r2SCAN+rVV10 with HSE06 band edges predicts that YNiBi(110) [F4̄3m] on a CuGaSe₂(110) [I4̄2d] substrate has a VBM of YNiBi relative to CuGaSe₂ of 0.757 eV and a CBM of YNiBi relative to CuGaSe₂ of -0.387 eV.
r2SCAN+rVV10 predicts that a TiW(110) [Fd3̄m] [bcc (110)]/SrPd₂(110) [Fd3̄m] stack has a work of separation (WoS) of 3.42 J/m², a minimum distance across the interface d_min of 2.38 Å and a ΔΦ (TiW relative to SrPd₂) of 0.777 eV.
r2SCAN+rVV10 with HSE06 band edges predicts that F-43m BN(110) on F-43m AlP(110) has a VBM of BN relative to AlP of -1.57 eV and a CBM of BN relative to AlP of 1.95 eV.
r2SCAN+rVV10 with HSE06 band edges gives Zr₂Ni(110) [I4/mcm] deposited on Fe₂O₃(101̄1) [R3̄c] (remark: this method failed a lab check: a barrier's change between two metals on one substrate) an n-type Schottky barrier of 1.04 eV and a p-type Schottky barrier of 2.41 eV.
r2SCAN+rVV10 with HSE06 band edges predicts that Fd-3m CoCr2O4(111) on Fm-3m Be2C(111) has a VBM of CoCr₂O₄ relative to Be₂C of -1.66 eV and a CBM of CoCr₂O₄ relative to Be₂C of 0.283 eV.
a learned potential, on a structure that it relaxed and DFT didn't gives HfMoP in P-62m (partner: Zn(0001), face: (2 0 1)) a MLIP work of adhesion Wad with Zn(0001) (MLIP-relaxed structure, no DFT relaxation) of 2.72 J/m² and a MLIP wetting ratio with Zn(0001) (MLIP-relaxed structure, no DFT relaxation) of 2.263.
r2SCAN+rVV10 with HSE06 band edges gives BaO(100) [Fm3̄m] on a HfSe₃(001) [P2₁/m] substrate a VBM of BaO relative to HfSe₃ of 0.155 eV and a CBM of BaO relative to HfSe₃ of 2.56 eV.
r2SCAN+rVV10 with HSE06 band edges predicts that a vertical ScOBr/Sb₂Te₃ heterostructure of monolayers has a CBM of ScOBr relative to Sb₂Te₃ of 1.15 eV.
a dielectric-dependent hybrid with spin–orbit coupling gives SrSnO3/Sr0.5Ca0.5ZrO3 on Sr0.5Ca0.5ZrO3(001) a VBM of SrSnO₃ relative to Sr₀.₅Ca₀.₅ZrO₃ of -0.102 eV, a calculated Eg(SrSnO₃) of 4.22 eV and a calculated Eg(Sr₀.₅Ca₀.₅ZrO₃) of 6.00 eV.
r2SCAN+rVV10 with HSE06 band edges predicts that Zr(0001) [P6₃/mmc] deposited on ZrO₂(111) [Fm3̄m] (remark: this method failed a lab check: a barrier's change between two metals on one substrate) has an n-type Schottky barrier of 1.01 eV and a p-type Schottky barrier of 3.98 eV. Experimentally, Zr on ZrO2 has a Schottky barrier for electrons of 1.8 eV (passive or anodic film on its parent metal, in electrolyte, internal photoemission).
HSE06 with spin–orbit coupling gives Ge/Si0.40625Ge0.5625Sn0.03125 on Si(001) a CBM of Si₀.₄₀₆₂₅Ge₀.₅₆₂₅Sn₀.₀₃₁₂₅ relative to Ge of -0.205 eV, a VBM of Ge relative to Si₀.₄₀₆₂₅Ge₀.₅₆₂₅Sn₀.₀₃₁₂₅ of 0.359 eV, a calculated Eg(Ge) of 0.455 eV and a calculated Eg(Si₀.₄₀₆₂₅Ge₀.₅₆₂₅Sn₀.₀₃₁₂₅) of 0.608 eV.
r2SCAN+rVV10 predicts that Fm-3m GdSb(100) on Cmcm CrB(010) has a work of separation (WoS) of 2.50 J/m², a minimum distance across the interface d_min of 2.64 Å and a ΔΦ (GdSb relative to CrB) of -0.154 eV.
DD-RSH-CAM with spin-orbit coupling predicts that cubic AlSr₂SbO₆ in Fm3̄m has a calculated VBM–CBM gap of 5.72 eV.
DFT (r2SCAN) predicts that trigonal MgBaO₂ in P3₁21 has a mass density of 4.74 g/cm3, a ΔE vs. competing phases of 55 meV/atom and an E_coh of 5.17 eV/atom.
r2SCAN+rVV10 predicts that a Sn(100) [I4₁/amd]/CrB(021) [Cmcm] stack has a work of separation (WoS) of 3.23 J/m², a minimum distance across the interface d_min of 2.63 Å and a ΔΦ (Sn relative to CrB) of -0.667 eV.
r2SCAN+rVV10 predicts that a BeAl₂O₄(100) [Pnma]/La₂Si₂O₇(001) [P2₁/c] stack has a work of separation (WoS) of 2.00 J/m², a minimum distance across the interface d_min of 1.78 Å and an interfacial dipole energy of 0.513 eV.
DFT (r2SCAN) predicts that Zn3Rh on amorphous ZrO2 (remark: a learned potential made the glass) has a vacuum work function of the electrode cleaved from the insulator of 4.01 eV and a W_sep (unrelaxed) of 1.30 J/m².
r2SCAN+rVV10 gives a NbRuSb(100) [F4̄3m]/BaHCl(001) [P4/nmm] stack a work of separation (WoS) of 1.01 J/m², a minimum distance across the interface d_min of 2.69 Å and an interfacial dipole energy of 0.882 eV.
r2SCAN+rVV10 with HSE06 band edges predicts that InN(101̄0) [P6₃mc] on a BAs(111)A [F4̄3m] substrate, fit 2 has a VBM of InN relative to BAs of -0.946 eV and a CBM of InN relative to BAs of -2.02 eV.
r2SCAN+rVV10 gives a SrMg(100) [Pm3̄m]/Ni(111) [Fm3̄m] stack, fit 3 a work of separation (WoS) of 2.52 J/m², a minimum distance across the interface d_min of 2.42 Å and a ΔΦ (SrMg relative to Ni) of -1.56 eV.
r2SCAN+rVV10 predicts that an Au(111) [Fm3̄m]/Pd₃S(111) [Cmcm] stack has a work of separation (WoS) of 2.60 J/m², a minimum distance across the interface d_min of 2.60 Å and a ΔΦ (Au relative to Pd₃S) of 0.392 eV.
r2SCAN+rVV10 with HSE06 band edges predicts that F-43m InAs(110) on P4/nmm PbBrF(001) has a VBM of InAs relative to PbBrF of 2.37 eV and a CBM of InAs relative to PbBrF of -0.600 eV.
r2SCAN+rVV10 gives an Ag₃PO₄(110) [P4̄3n]/CoCr₂O₄(110) [Fd3̄m] stack a work of separation (WoS) of 1.20 J/m², a minimum distance across the interface d_min of 1.88 Å and an interfacial dipole energy of 0.591 eV.
r2SCAN+rVV10 gives a MgPd(110) [Pm3̄m]/PtSi(011) [Pnma] stack a work of separation (WoS) of 2.39 J/m², a minimum distance across the interface d_min of 2.31 Å and a ΔΦ (MgPd relative to PtSi) of -0.834 eV.
DFT (r2SCAN) gives amorphous Mg2Sc2O5 on GaN (remark: a learned potential made the glass) a mass density of the insulator of 3.30 g/cm3 and an optical permittivity of the dielectric of 3.54.
DFT (r2SCAN) gives a Ti₀.₉La₀.₁O₁.₉₅ gate dielectric on GaN (remark: a learned potential made the glass) a mass density of the insulator of 3.78 g/cm3 and an optical permittivity of the dielectric of 4.61.
r2SCAN+rVV10 gives a BaSrTi₂O₆(100) [I4mm] [perovskite (110)]/CaF₂(110) [Fm3̄m] stack a work of separation (WoS) of 1.17 J/m², a minimum distance across the interface d_min of 2.08 Å and an interfacial dipole energy of 2.08 eV.
r2SCAN+rVV10 predicts that a HfZrO₄(102̄) [P2₁] [ferroelectric hafnia (210)]/Si₂N₂O(100) [Cmc2₁] stack, fit 3 has a minimum distance across the interface d_min of 1.68 Å.
G0W0 with the Wannier-Mott model (from r2SCAN) gives hexagonal ZnCaOS in P6₃mc (remark: with the binding by the Wannier-Mott model) a calculated Eg^opt (G0W0+BSE) of 4.43 eV and a G0W0-BSE energy of the first direct exciton of 4.43 eV. When it is measured, the optical gap is 4.5 eV (the peak of the host exciton's band, not its onset, at 10 K, by luminescence excitation spectroscopy, on a powder).
r2SCAN+rVV10 with HSE06 band edges gives HfZrO₄(101) [P1̄] [baddeleyite (-101)] on a NaBr(100) [Fm3̄m] substrate a VBM of HfZrO₄ relative to NaBr of -0.166 eV and a CBM of HfZrO₄ relative to NaBr of -0.136 eV.
r2SCAN+rVV10 gives a (101) slab of monoclinic Al₂GaN₃ in Cm a surface energy γ of 2.44 J/m².
r2SCAN+rVV10 predicts that an YP(100) [Fm3̄m]/CuTe(001) [Pmmn] stack has a work of separation (WoS) of 0.494 J/m², a minimum distance across the interface d_min of 3.27 Å and a ΔΦ (YP relative to CuTe) of -0.646 eV.